Calculated properties

Mg$_{2}$CdWTe$_{6}$ [Imm2, no. 44]; r2SCAN (remark: doubtful); density of states within about 0.2 eV of the Fermi energy: 0.124 states/eV per atom
ZrMoSiGe [Pmmm]; PBEsol (remark: doubtful: it relaxed to a cell whose proportions differ from the given one's by over 8%); density of states within about 0.2 eV of the Fermi energy: 0.546 states/eV per atom; average Fermi velocity: 5.497 10⁵ m/s
Ca$_{2}$TiMnO$_{6}$ [P4/mmm, no. 123]; r2SCAN (remark: not the ground state; doubtful); density of states within about 0.2 eV of the Fermi energy: 0.045 states/eV per atom; electron spin polarization in an energy window around E$_{F}$: -27.99 %
LaCo$_{2}$P$_{2}$ [I4/mmm, no. 139], cell parameters taken from LaCo$_{2}$B$_{2}$; PBE; density of states within about 0.2 eV of the Fermi energy: 0.784 states/eV per atom
ZrSeTe [P3m1, no. 156]; rev-vdW-DF2; density of states within about 0.2 eV of the Fermi energy: 0.211 states/eV per atom; average Fermi velocity: 3.853 10⁵ m/s
V$_{2}$SSe$_{2}$ [P$\bar{3}$m1, no. 164], pressurized to 3 GPa; LDA; density of states within about 0.2 eV of the Fermi energy: 0.747 states/eV per atom; largest single-site spin moment (m$_{max}$): 0.000 μ_B
GaNbCGe [R3m, no. 160]; PBE; density of states within about 0.2 eV of the Fermi energy: 0.433 states/eV per atom; average Fermi velocity: 6.043 10⁵ m/s
hexagonal tungsten monocarbide [P$\bar{6}$m2, no. 187]; r2SCAN; density of states within about 0.2 eV of the Fermi energy: 0.131 states/eV per atom; G$_{VRH}$: 297.4 GPa; E$_{VRH}$: 714.6 GPa; elastic constant C$_{11}$: 734.5 GPa; elastic constant C$_{12}$: 236.1 GPa; elastic constant C$_{13}$: 167.7 GPa [expt.: shear modulus 262 GPa (298 K), Young's modulus 710 GPa, C11 720 GPa (single crystal, ultrasonic pulse-echo), C12 254 GPa (single crystal, ultrasonic pulse-echo), C13 267 GPa (single crystal)]
α-Sr$_{2}$CrO$_{4}$ [I4/mmm, no. 139]; WC; density of states within about 0.2 eV of the Fermi energy: 0.396 states/eV per atom; electron spin polarization in an energy window around E$_{F}$: 95.85 %; largest single-site spin moment (m$_{max}$): 1.692 μ_B
IrAgGa$_{6}$ [P$\bar{6}$m2, no. 187], pressurized to 4 GPa; PBE; density of states within about 0.2 eV of the Fermi energy: 0.386 states/eV per atom
Ti$_{2}$P$_{2}$As$_{3}$Cl$_{3}$ [Cm, no. 8]; r2SCAN; density of states within about 0.2 eV of the Fermi energy: 0.496 states/eV per atom
Fe$_{2}$Pt$_{3}$Co$_{3}$ [Cmmm, no. 65], pressurized to 20 GPa; PBE; density of states within about 0.2 eV of the Fermi energy: 0.767 states/eV per atom; electron spin polarization in an energy window around E$_{F}$: -31.62 %; largest single-site spin moment (m$_{max}$): 2.765 μ_B
ordered GaP$_{0.5}$Sb$_{0.5}$ [P3m1, no. 156], cell parameters taken from In$_{2}$PSb; LDA; density of states within about 0.2 eV of the Fermi energy: 0.114 states/eV per atom
Co$_{2}$NiSi$_{6}$ [P$\bar{3}$m1, no. 164], -1% (0001) biaxial strain; PBEsol; density of states within about 0.2 eV of the Fermi energy: 0.233 states/eV per atom; direction-averaged in-plane stress σ$_{ip}$ (positive for tension): -3.585 GPa
Ag$_{2}$ZnPbS$_{4}$ [I$\bar{4}$2m, no. 121], +2.4% (100) biaxial strain; PBE+D3(BJ) (remark: doubtful); density of states within about 0.2 eV of the Fermi energy: 0.216 states/eV per atom
NiCu$_{6}$Al [R$\bar{3}$m, no. 166]; LDA; density of states within about 0.2 eV of the Fermi energy: 0.400 states/eV per atom
La$_{2}$CoAlO$_{6}$ [P4/mmm, no. 123], +2% (100) biaxial strain; AM05 (remark: doubtful); density of states within about 0.2 eV of the Fermi energy: 0.272 states/eV per atom
NiAs-type molybdenum mononitride; PBEsol; density of states within about 0.2 eV of the Fermi energy: 0.454 states/eV per atom; average Fermi velocity: 7.103 10⁵ m/s
ordered ZrSi$_{0.75}$Ge$_{0.25}$ [P2/m, no. 10]; PBE; density of states within about 0.2 eV of the Fermi energy: 0.419 states/eV per atom
orthorhombic PtSi [Pnma]; LDA; density of states within about 0.2 eV of the Fermi energy: 0.229 states/eV per atom
MnPtCo$_{2}$ [Cmm2, no. 35], cell parameters taken from MnFeCo$_{2}$; optB88-vdW; density of states within about 0.2 eV of the Fermi energy: 1.490 states/eV per atom; electron spin polarization in an energy window around E$_{F}$: -30.04 %; largest single-site spin moment (m$_{max}$): 2.167 μ_B
BaAl$_{4}$ [I4/mmm, no. 139], pressurized to 6 GPa; PBE+SOC; density of states within about 0.2 eV of the Fermi energy: 0.246 states/eV per atom
RuNbO$_{4}$ [Cmmm, no. 65], +0.75% shear, axes [001] and [010]; PBE; density of states within about 0.2 eV of the Fermi energy: 0.563 states/eV per atom; electron spin polarization in an energy window around E$_{F}$: -45.48 %; largest single-site spin moment (m$_{max}$): 0.815 μ_B; elastic strain energy: 0.123 meV/atom; τ: 0.463 GPa
TiPtS$_{2}$Se$_{2}$ [P$\bar{3}$m1, no. 164]; PBE (remark: doubtful); density of states within about 0.2 eV of the Fermi energy: 0.321 states/eV per atom
LiCaSn [P$\bar{6}$m2, no. 187]; WC; density of states within about 0.2 eV of the Fermi energy: 0.415 states/eV per atom
PbSi$_{2}$Ge$_{3}$ [P3m1, no. 156], +2.25% biaxial strain in (0001), no Poisson relaxation; PBE; density of states within about 0.2 eV of the Fermi energy: 0.136 states/eV per atom; elastic strain energy: 9.988 meV/atom; direction-averaged in-plane stress σ$_{ip}$ (positive for tension): 2.673 GPa
InAl$_{2}$ [I4/mmm, no. 139]; PBEsol; density of states within about 0.2 eV of the Fermi energy: 0.389 states/eV per atom; average Fermi velocity: 12.64 10⁵ m/s
AuIn3 [I4/mmm]; r2SCAN+rVV10; density of states within about 0.2 eV of the Fermi energy: 0.438 states/eV per atom; average Fermi velocity: 12.98 10⁵ m/s
RuIr [R-3m]; LDA; density of states within about 0.2 eV of the Fermi energy: 0.873 states/eV per atom; average Fermi velocity: 7.187 10⁵ m/s
TaNbS5 [I4mm]; LDA; density of states within about 0.2 eV of the Fermi energy: 0.442 states/eV per atom
ZrCrN$_{2}$ [P4/mmm, no. 123], +1.5% (001) biaxial strain; PBE; density of states within about 0.2 eV of the Fermi energy: 0.392 states/eV per atom; average Fermi velocity: 5.235 10⁵ m/s; electron spin polarization in an energy window around E$_{F}$: 32.39 %; largest single-site spin moment (m$_{max}$): 2.858 μ_B; elastic strain energy: 7.332 meV/atom; direction-averaged in-plane stress σ$_{ip}$ (positive for tension): 6.927 GPa
CaOsO$_{3}$ [I4/mcm, no. 140]; r2SCAN+rVV10; density of states within about 0.2 eV of the Fermi energy: 0.511 states/eV per atom